DFT results

According to PBEsol, N_O in Zr3O (space group P6_322) (1 of 6 replaced) has an a-axis lattice constant of 5.591 Å, a c of 5.160 Å, a mean dopant–neighbour distance over the 6 closest atoms of 2.234 Å and a lattice volume change on a per-atom basis of 0.216 %.

According to HSEsol, La2HfTiO7 (space group Imma) has a calculated bandgap of 4.69 eV.

According to PBEsol, the (100) surface plane of HfZrO4 (space group Pmmn) (5.4 Å slab) has a calculated bandgap of 2.56 eV.

According to PBEsol, a (001) slab of LuN (around 10 angstroms thick, outermost lutetium swapped out for titanium) has an electron work function of 3.25 eV.

According to LDA, Mo2Te3S (space group Cm) has a calculated maximum gap around the Fermi energy of 0.613 eV and a calculated E_LUMO − E_HOMO of 0.613 eV.

According to rev-vdW-DF2, the (11-20) surface plane of Hg2Zn3S5 (space group R3m) (7.8 Å slab) (remark: doubtful: it includes the strain energy of another functional's geometry) has a surface energy σ of 0.38 J m-2.

According to r²SCAN+D3(BJ), Sb2STe2 (space group C2/m) (remark: doubtful) has a density of electronic states g(E) within roughly 0.2 eV on either side of the Fermi level of 0.038 states/eV per atom.

According to RPBE+D3, the (10-10) surface plane of wurtzite CdTe (space group P6_3mc) (7.9 Å slab) has a conduction band minimum below the vacuum level of 3.66 eV. In the lab, CdTe (F-43m) shows an electron affinity of 4.28 eV.

At the r2SCAN level, the (010) surface plane of Mo2NiB2 (space group Immm) (4.5 Å slab) shows an electron work function of 5.02 eV.

At the PBE level, the (110) surface plane of RuFe (space group Pm-3m) (8.4 Å slab) shows a density of electronic states g(E) within roughly 0.2 eV on either side of the Fermi level of 1.505 states/eV per atom, a spin polarization P close to the Fermi level of -4.56 % and a largest on-site spin moment of 2.812 μB.

At the r2SCAN level, neutral V_Ge (site 10 of 10) in Ge5Si3 (space group P1) (supercell size: 32 atoms) shows a calculated E_LUMO − E_HOMO of 0.000 eV.

At the PBEsol level, the (11-20) surface plane of AgInSn (space group P3m1) (3.5 Å slab) shows an electron work function of 4.38 eV.

At the HSE03 level, Br_S (site 2 of 2) in α-NaS (5.56% Br substitution) (remark: doubtful) shows a total magnetic moment per cell of 1 μB.

According to LDA, a sheet of SnPt2Se6 (space group C2/m) (2 layers) has an ionization potential (IP) of 5.35 eV.

At the HSE06 level, Cd2SeS (space group P-4m2) shows a calculated bandgap of 1.83 eV.

According to PET-MAD-S 1.6 (machine-learned potential), Ti2ZrNbGe2Si6 (space group C222) has a G_VRH of 97.94 GPa, a Hill-averaged Young's modulus of 233.5 GPa, a max. Γ phonon freq. (computed cell) of 372.0 cm⁻¹ and an alloy formation enthalpy from the C222 parent compounds TiNbGeSi3 and TiZrGeSi3 of -2.839 meV/atom.

At the PBE level, the (110) surface of L10 NiCu (space group P4/mmm) (14.2 Å film) shows an avg. NN distance r_NN of 2.487 Å, a distance between the top and bottom atomic planes of the slab of 12.43 Å and a shortest interatomic distance of 2.444 Å.

At the PBE level, Al substituting for Si (site 3 of 6) in WSi3C4 (space group P3m1) (16.7% Al) shows a density of electronic states g(E) within roughly 0.4 eV on either side of the Fermi level of 0.287 states/eV per atom.

According to vdW-DF-cx, the (10-10) surface plane of HfZr2N3 (space group P-3m1) (11.1 Å slab) (remark: doubtful: it includes the strain energy of another functional's geometry) has a surface energy σ of 3.05 J m-2.

According to vdW-DF-cx, Sr_K in O3-KCrS2 (1 of 7 replaced) (remark: doubtful: the moment doesn't fit the electron count, so bands are partly filled on this k-mesh) has a total magnetic moment per cell of 21.81 μB and a largest on-site spin moment of 3.213 μB.

According to MACE-MPA-0 (machine-learned potential), Tl substituting for Sn in Pb3SnS4 (space group P4/mmm) (1 in 4) has a ΔE_sub of 0.07 eV.

At the PBE level, BaEuO2 (space group P4/mmm) (remark: doubtful) shows a density of electronic states g(E) within roughly 0.4 eV on either side of the Fermi level of 0.518 states/eV per atom, a spin polarization P close to the Fermi level of 82.37 % and an alloy formation enthalpy from the Fm-3m parent compounds EuO and BaO of 96.38 meV/atom.

At the MACE-MPA-0 (machine-learned potential) level, the (100) surface plane of Ga2PAs (space group Pmn2_1) (5.9 Å slab) shows a surface energy σ of 0.66 J m-2.

According to PBE+D3, Hg_Ga in Al3GaP4 (space group P-43m) (1 of 4 replaced) has a calculated maximum gap around the Fermi energy of 1.591 eV and a calculated E_LUMO − E_HOMO of 0.000 eV.